{"formula": "ordered NiGe₀.₅Si₀.₅", "sg": "P2₁", "case": "(001) surface plane, 13.8 Å thick", "xc": "PBEsol", "electron work function [eV]": 4.59}
{"formula": "LiAg2", "case": "(001) film, about 14 Å thick ({0001} on the underlying hexagonal axes), with Cu for the outermost Ag", "xc": "PBEsol", "electron work function [eV]": 3.79}
{"formula": "C1 Ge1 Si2", "sg": "P3m1", "case": "(112̄0) surface plane, 5.1 Å thick", "xc": "PBEsol", "electron work function [eV]": 5.00}
{"formula": "tantalum monophosphide (TaP)", "sg": "I4₁md", "case": "(110) surface plane, 5.9 Å thick", "xc": "WC", "remark": "doubtful", "electron work function [eV]": 4.08}
{"formula": "ordered Hf₀.₅Ti₀.₅Si₂", "sg": "C2/m", "case": "(001) surface plane, 21.7 Å thick", "xc": "PBE", "electron work function [eV]": 4.22}
{"formula": "Cd1 Cu2 Zr1", "sg": "Fm3̄m", "case": "(110) surface plane, 6.8 Å thick", "xc": "PBE", "electron work function [eV]": 4.09}
{"formula": "HfWN2", "sg": "P-6m2", "case": "(11-20) surface, 5.5 Å film", "xc": "LDA", "electron work function [eV]": 3.79}
{"formula": "Hf1 N1 Ti1", "sg": "Cmmm", "case": "(010) surface plane, 11.2 Å thick", "xc": "PBEsol", "electron work function [eV]": 3.64}
{"formula": "Pt1 Ti2 Zn1", "sg": "P4mm", "case": "(110) surface plane, 4.6 Å thick", "xc": "PBE", "electron work function [eV]": 4.27}
{"formula": "face-centered cubic palladium", "case": "(111) surface plane, 11.2 Å thick", "xc": "RPBE", "electron work function [eV]": 4.85, "measured": "work function 5.55 eV ((111) face)"}
{"formula": "Ir1 Ru1", "sg": "P6̄m2", "case": "(112̄0) surface plane, 6.8 Å thick", "xc": "rVV10", "electron work function [eV]": 4.90}
{"formula": "ordered Ta₀.₂₅Nb₀.₇₅O₂", "sg": "Cmmm", "case": "(010) surface plane, 3.5 Å thick", "xc": "r2SCAN", "electron work function [eV]": 5.51}
{"formula": "W2MoSi6", "sg": "C2/m", "case": "(100) surface, 3.9 Å film", "xc": "r2SCAN+SOC", "electron work function [eV]": 4.77}
{"formula": "elemental silicon-II", "case": "(110) surface plane, 21.9 Å thick", "xc": "WC", "electron work function [eV]": 4.79, "measured": "Si (Fd-3m): work function 4.7 eV (single crystal, (110) face, clean reconstructed surface)"}
{"formula": "ordered ZrCoP₀.₅Sb₀.₅", "sg": "R3m", "case": "(112̄0) surface plane, 6.3 Å thick", "xc": "PBEsol", "electron work function [eV]": 3.63}
{"formula": "Bi2 Cu1", "sg": "I4/mcm", "case": "(101) surface plane, 4.4 Å thick", "xc": "LDA", "electron work function [eV]": 4.05}
{"formula": "iron trigallide (FeGa₃)", "sg": "P4₂/mnm", "case": "(100) surface plane, 9.3 Å thick", "xc": "PBEsol", "remark": "doubtful", "electron work function [eV]": 4.28}
{"formula": "magnesium silver antimonide (MgAgSb)", "sg": "F4̄3m", "case": "(110) surface plane, 9.2 Å thick", "xc": "PBE+D3(BJ)", "electron work function [eV]": 4.07}
{"formula": "body-centered cubic molybdenum", "case": "(110) surface plane, 13.4 Å thick", "xc": "PBEsol", "electron work function [eV]": 4.64, "measured": "work function 4.95 eV ((110) face)"}
{"formula": "L12 hafnium trialuminide", "sg": "Pm3̄m", "case": "(111) surface plane, 16.4 Å thick", "xc": "PBE", "electron work function [eV]": 4.35}
{"formula": "monoclinic Bi₂Pd", "case": "(010) surface plane, 8.5 Å thick", "xc": "r2SCAN", "electron work function [eV]": 4.26}
{"formula": "FeB-type titanium monosilicide", "case": "(100) surface plane, 12.9 Å thick", "xc": "PBEsol", "electron work function [eV]": 2.98}
{"formula": "iron thiogallate (FeGa₂S₄)", "case": "2D sheet", "xc": "PBEsol", "electron work function [eV]": 4.25}
{"formula": "O3-sodium cobalt oxide", "case": "(112̄0) surface plane, 7.2 Å thick", "xc": "PBE", "electron work function [eV]": 3.38}